| Crystal | Symmetry | Case | expt. | Method | Remark | Result |
|---|---|---|---|---|---|---|
| TaNb₂W₂Ru | Cmmm | - | - | HSE06 | - | average volume per atom 16.3 A^3/atom |
| TiNbAu | P4/nmm | at 16 GPa | - | r2SCAN+SOC | - | density of states N(E) averaged over approximately EF ± 0.2 eV 0.822 states/eV per atom |
| SrCaPb₂O₆ | Pmc2₁ | - | - | r2SCAN | - | calculated direct gap Eg,dir 1.113 eV |
| rock-salt zirconium(IV) carbide | Fm3̄m | +2% uniaxial strain along [111] | - | CHGNet 0.3.0 (machine-learned potential) | - | total energy per atom referenced to zero strain 3.707 meV atom⁻¹; longitudinal stress in uniaxial tension (+) or compression (−) 4.212 GPa |
| BaScGeF | P4/nmm | +1% biaxial strain in the (110) plane | - | r2SCAN | doubtful | average electronic part of the relative permittivity 7.975; static refractive index n(0) averaged over directions 2.824 |
| Rb₃TaSe₂Po₂ | Fmm2 | - | - | r2SCAN | - | average volume per atom 42.0 A^3/atom |
| α-dilithium oxide | - | - | volume 8.26 Å³/atom (diffraction) | PET-OMAD-S (machine-learned potential) | - | average volume per atom 8.0 A^3/atom |
| SrPbSeO₆ | P312 | - | - | r2SCAN | - | enthalpy of formation -1.38 eV per atom |